{"formula": "tetragonal AuRuMn2Sb2", "sg": "P-4m2, no. 115", "case": "uniaxially strained by +2% along [110]", "xc": "PET-OMat-S (machine-learned potential)", "volume per atom [Å³/atom]": 20.3}
{"formula": "wurtzite MgTe", "sg": "P6_3mc, no. 186", "experiment": "volume = 32.42 Å³/atom (diffraction)", "xc": "DFT-r2SCAN", "volume per atom [Å³/atom]": 33.7}
{"formula": "cubic AlPdZrLi", "sg": "P-43m, no. 215", "xc": "PET-OMat-S (machine-learned potential)", "volume per atom [Å³/atom]": 16.2}
{"formula": "LiNbO3-type TiZnO3", "xc": "rigid-ion Morse (force field)", "volume per atom [Å³/atom]": 10.1}
{"formula": "Ti2FeIr2CuGa2", "sg": "P-4m2", "xc": "DFT-r2SCAN", "volume per atom [Å³/atom]": 13.8}
{"formula": "cubic C4H12Br4FeP", "sg": "F-43m, no. 216", "case": "ε_biax = +2% in the (001) plane", "xc": "r²SCAN+D3(BJ)", "volume per atom [Å³/atom]": 15.5}
{"formula": "tetragonal Pb2NiCoZr2", "sg": "P-4m2, no. 115", "xc": "DFT-HSE06", "volume per atom [Å³/atom]": 19.9}
{"formula": "monoclinic C3H9ClSi", "sg": "P2_1/m, no. 11", "case": "at 1 GPa", "experiment": "C3H9ClSi (P21/m) at ambient pressure: volume = 11.72 Å³/atom (157 K, diffraction)", "xc": "PET-OMat-S+D3(BJ) (machine-learned potential)", "volume per atom [Å³/atom]": 9.9}
{"formula": "alpha-MoB2", "sg": "P6/mmm, no. 191", "experiment": "volume = 8.36 Å³/atom (diffraction)", "xc": "PET-OMAD-S (machine-learned potential)", "volume per atom [Å³/atom]": 8.6}
{"formula": "trigonal Ni2Cu2LiLa", "sg": "P-3m1, no. 164", "case": "ε_biax = +1% in the (10-10) plane", "xc": "DFT-PBEsol", "volume per atom [Å³/atom]": 15.3}
{"formula": "Tl2Cu2SnSe4", "sg": "C2/m", "xc": "DFT-r2SCAN", "volume per atom [Å³/atom]": 24.2}
{"formula": "orthorhombic CaNaClBr2", "sg": "Cmcm, no. 63", "xc": "DFT-PBEsol", "volume per atom [Å³/atom]": 27.1}
{"formula": "D03 GaMn3", "case": "at 4 GPa", "xc": "PET-OMat-S (machine-learned potential)", "volume per atom [Å³/atom]": 11.7}
{"formula": "tetragonal Ir2VTa", "sg": "P4/mmm, no. 123", "case": "P4/mmm chemical order, 0% hetero-pairs", "xc": "DFT-PBEsol", "volume per atom [Å³/atom]": 14.5}
{"formula": "hexagonal SnZr4C2Se", "sg": "P-6m2, no. 187", "case": "ε_biax = -1.5% in the (0001) plane", "xc": "DFT-PBEsol", "volume per atom [Å³/atom]": 16.5}
{"formula": "monoclinic Sc3Ca2S6", "sg": "C2/m, no. 12", "xc": "DFT-r2SCAN", "volume per atom [Å³/atom]": 21.5}
{"formula": "cubic SnNi4U", "sg": "F-43m, no. 216", "xc": "DFT-PBEsol", "volume per atom [Å³/atom]": 14.0}
{"formula": "trigonal LiRbGeF6", "sg": "P312, no. 149", "case": "ε_biax = +2% in the (11-20) plane", "xc": "SevenNet-l3i5 (machine-learned potential)", "volume per atom [Å³/atom]": 16.6}
{"formula": "hexagonal Co6TiGe6", "sg": "P6/mmm, no. 191", "case": "uniaxially strained by -3% along [11-20]", "xc": "DFT-PBEsol", "volume per atom [Å³/atom]": 12.3}
{"formula": "tetragonal VTiO4", "sg": "I-4m2, no. 119", "case": "ε_biax = -1.5% in the (001) plane", "xc": "DFT-PBEsol", "volume per atom [Å³/atom]": 10.9}
{"formula": "hexagonal Al3Ru", "sg": "P6_3/mmc, no. 194", "xc": "DFT-r2SCAN", "volume per atom [Å³/atom]": 15.2}
{"formula": "monoclinic Sn4Cu3Au", "sg": "C2/m, no. 12", "case": "ε_biax = -0.8% in the (100) plane", "xc": "DFT-PBEsol", "volume per atom [Å³/atom]": 19.2}
{"formula": "Sn8GePb7", "sg": "P-4", "case": "-0.8% biaxial strain in the (110) plane", "xc": "DFT-PBEsol", "volume per atom [Å³/atom]": 36.5}
{"formula": "rock-salt HfN", "case": "uniaxially strained by -1.2% along [111]", "experiment": "unstrained HfN (Fm-3m): volume = 11.53 Å³/atom (diffraction)", "xc": "WC", "volume per atom [Å³/atom]": 11.4}
{"formula": "rhombohedral Pd2LaMg", "sg": "R-3m, no. 166", "xc": "PET-MAD-S 1.6 (machine-learned potential)", "volume per atom [Å³/atom]": 21.6}
{"formula": "tetragonal Pd5V4Nb", "sg": "P4/mmm, no. 123", "xc": "DFT-r2SCAN", "volume per atom [Å³/atom]": 14.4}
{"formula": "cubic perovskite NbSrO3", "sg": "Pm-3m, no. 221", "case": "at 15 GPa", "experiment": "NbSrO3 (Pnma) at ambient pressure: volume = 13.07 Å³/atom (diffraction)", "xc": "DFT-PBEsol", "volume per atom [Å³/atom]": 12.1}
{"formula": "orthorhombic AlNi5", "sg": "Pmmn, no. 59", "xc": "MACE-MPA-0 (machine-learned potential)", "volume per atom [Å³/atom]": 11.2}
{"formula": "MgMnCuPt", "sg": "F-43m", "xc": "DFT-PBEsol", "remark": "not the ground state", "volume per atom [Å³/atom]": 14.2}
{"formula": "cubic GaMnPd2", "sg": "Fm-3m, no. 225", "xc": "TPSS", "volume per atom [Å³/atom]": 14.5}
{"formula": "cubic Hf3MgN", "sg": "Pm-3m, no. 221", "xc": "DFT-PBEsol", "volume per atom [Å³/atom]": 17.3}
{"formula": "monoclinic ordered Cd0.8Zn0.2S0.6Te0.4", "sg": "Cm, no. 8", "xc": "DFT-PBEsol", "volume per atom [Å³/atom]": 27.1}